Computed values

* Ca2PdIn (P4/mmm), Pb substituting for In, 1 in 8: r2SCAN (remark: doubtful: the k-mesh, or the interpolation on it, may be too coarse) lattice constant a 3.500 Å, lattice constant c 8.135 Å, mean distance from the doped site to its 14 nearest neighbours 3.524 Å
* Mg4Ag2Cu (R-3m), Sn substituting for Mg (11-fold site), 1 in 16: r2SCAN lattice constant a 4.584 Å, lattice constant c 21.99 Å, mean distance from the doped site to its 11 nearest neighbours 3.034 Å, change in volume per atom 0.292 %
* wolframite-type gallium orthotantalate, phosphorus substitutional on oxygen (next to 1 Ga and 2 Ta), 1 in 16: HSE06 lattice constant a 4.628 Å, lattice constant b 5.757 Å, lattice constant c 5.095 Å, mean distance from the doped site to its 3 nearest neighbours 2.140 Å, change in volume per atom 6.415 %
* cubic hafnium silver sulfide (Hf2AgS4) (Fd-3m): r2SCAN lattice constant a 10.64 Å
* rhombohedral Zn6MgSe5Te2 (R3m): HSE06 lattice constant a 4.142 Å, lattice constant c 71.47 Å
* orthorhombic Au-In-Sn compound Au4InSn2 (Pbam), silver substitutional on gold (next to 2 Au, 2 In and 3 Sn), 1 in 16: r2SCAN lattice constant a 7.659 Å, lattice constant b 10.37 Å, lattice constant c 4.021 Å, mean distance from the doped site to its 7 nearest neighbours 2.903 Å, change in volume per atom 0.061 %
* ZnSnO3 (R32): HSE06 lattice constant a 5.263 Å, lattice constant c 14.22 Å
* D022 TiAl3 (I4/mmm), Mg substituting for Ti, 20% Mg: r2SCAN lattice constant a 3.875 Å, lattice constant c 8.489 Å, mean distance from the doped site to its 12 nearest neighbours 2.878 Å, change in volume per atom 1.799 %
* monoclinic potassium dioxodithiomolybdate (C2/c): r2SCAN lattice constant a 11.24 Å, lattice constant b 7.087 Å, lattice constant c 9.738 Å
* cubic rubidium potassium hydride (Rb3KH4) (Pm-3m), fluorine substitutional on hydrogen (next to 2 K and 4 Rb), 1 in 16: r2SCAN lattice constant a 5.899 Å, mean distance from the doped site to its 6 nearest neighbours 2.855 Å, change in volume per atom -1.512 %
* hexagonal calcium gallium arsenide (CaGa2As2) (P6_3/mmc), bismuth substitutional on arsenic, 6.25% Bi: r2SCAN lattice constant a 4.005 Å, lattice constant c 16.77 Å, mean distance from the doped site to its 3 nearest neighbours 2.682 Å, change in volume per atom 1.759 %
* Rh3Cu4 (I4/mmm): r2SCAN lattice constant a 2.683 Å, lattice constant c 24.40 Å, density 10.65 g/cm³, mean distance to the nearest neighbour 2.541 Å, shortest distance between two atoms 2.486 Å
* rhombohedral rubidium indium bismuth chloride (Rb2InBiCl6) (R3): HSE06 lattice constant a 7.925 Å, lattice constant c 20.05 Å, density 3.232 g/cm³, mean distance to the nearest neighbour 2.882 Å, mean distance from Cl to its nearest neighbour 2.724 Å
* monoclinic Zn3CdS2Se2 (Cm): HSE06 lattice constant a 13.33 Å, lattice constant b 4.007 Å, lattice constant c 6.948 Å, density 4.818 g/cm³, mean distance to the nearest neighbour 2.404 Å, β of the conventional cell 99.73 °
* monoclinic AlIn5P4As2 (Pm), selenium substitutional on phosphorus (site 3 of 4), 1 in 16: r2SCAN lattice constant a 5.933 Å, lattice constant b 4.185 Å, lattice constant c 12.53 Å, mean distance from the doped site to its 4 nearest neighbours 2.724 Å, change in volume per atom 1.126 %
* orthorhombic palladium monosilicide, lithium substitutional on palladium, 1 in 16: r2SCAN lattice constant a 5.596 Å, lattice constant b 3.390 Å, lattice constant c 6.199 Å, mean distance from the doped site to its 10 nearest neighbours 2.646 Å, change in volume per atom -0.393 %
* orthorhombic AgNCO (Cmcm): r2SCAN+rVV10 lattice constant a 3.563 Å, lattice constant b 10.99 Å, lattice constant c 5.844 Å; vs observed: a = 3.88, b = 10.752, c = 5.804 Å (crystal structure redetermination, on the paper's own axes)
* triclinic calcium manganese diphosphate (P-1): PBEsol lattice constant a 6.507 Å, lattice constant b 6.578 Å, lattice constant c 6.689 Å; vs observed: a = 6.562, b = 6.604, c = 6.61 Å (X-ray diffraction, on the paper's own axes)
* rhombohedral indium telluride (In7Te10) (R32), copper substitutional on tellurium (site 4 of 5), 1 in 20: r2SCAN lattice constant a 15.04 Å, lattice constant c 19.27 Å, mean distance from the doped site to its 3 nearest neighbours 2.705 Å, change in volume per atom -4.855 %
* InGaPSb (P3m1): r2SCAN lattice constant a 4.226 Å, lattice constant c 7.091 Å
* trigonal Mo2STe3 (P3m1): rev-vdW-DF2 lattice constant a 3.439 Å, lattice constant c 13.62 Å
* tetragonal Mn-Ir-Al compound MnIr3Al2 (P4/mmm): r2SCAN lattice constant a 2.990 Å, lattice constant c 9.179 Å
* tetragonal titanium selenide (Ti5Se4) (I4/m): r2SCAN lattice constant a 9.680 Å, lattice constant c 3.496 Å
* cubic potassium barium cobalt hydride (KBaCoH6) (F-43m), rubidium substitutional on potassium, 1 in 8: PBEsol lattice constant a 7.752 Å, mean distance from the doped site to its 12 nearest neighbours 2.807 Å, change in volume per atom 0.685 %
* cubic Ca-Ag compound Ca3Ag8 (Im-3m), palladium substitutional on silver (6-fold site), 1 in 32: r2SCAN lattice constant a 9.904 Å, mean distance from the doped site to its 6 nearest neighbours 2.773 Å, change in volume per atom -0.582 %
* orthorhombic SnSi7Ge8 (Amm2): r2SCAN lattice constant a 7.948 Å, lattice constant b 7.943 Å, lattice constant c 11.21 Å
* Sr2FeNbO6 (P21/c): PBEsol (remark: not the ground state) lattice constant a 5.596 Å, lattice constant b 5.584 Å, lattice constant c 9.674 Å
* trigonal GeSi5C2 (P3m1), phosphorus substitutional on carbon (next to 4 Si), 1 in 8: r2SCAN lattice constant a 3.498 Å, lattice constant c 11.85 Å, mean distance from the doped site to its 4 nearest neighbours 2.351 Å, change in volume per atom 4.232 %
* trigonal hafnium molybdenum arsenide (HfMoAs) (P31m), germanium substitutional on arsenic (9-fold site), 1 in 9: r2SCAN lattice constant a 7.094 Å, lattice constant c 3.474 Å, mean distance from the doped site to its 9 nearest neighbours 2.746 Å, change in volume per atom 0.171 %
* C49 zirconium disilicide, manganese substitutional on silicon (next to 2 Si and 6 Zr), 1 in 36: r2SCAN lattice constant a 3.702 Å, lattice constant b 14.77 Å, lattice constant c 3.681 Å, mean distance from the doped site to its 8 nearest neighbours 2.737 Å, change in volume per atom 0.139 %
* triclinic Sr-Pt-Sn compound Sr3PtSn3 (P-1), sodium substitutional on strontium (15-fold site), 1 in 12: r2SCAN lattice constant a 4.803 Å, lattice constant b 6.390 Å, lattice constant c 15.03 Å, mean distance from the doped site to its 15 nearest neighbours 3.620 Å, change in volume per atom -0.755 %
* RbFeMo2O8 (P-3): PBEsol (remark: not the ground state) lattice constant a 5.693 Å, lattice constant c 7.456 Å, density 3.660 g/cm³, mean distance to the nearest neighbour 1.881 Å, shortest distance between two atoms 1.725 Å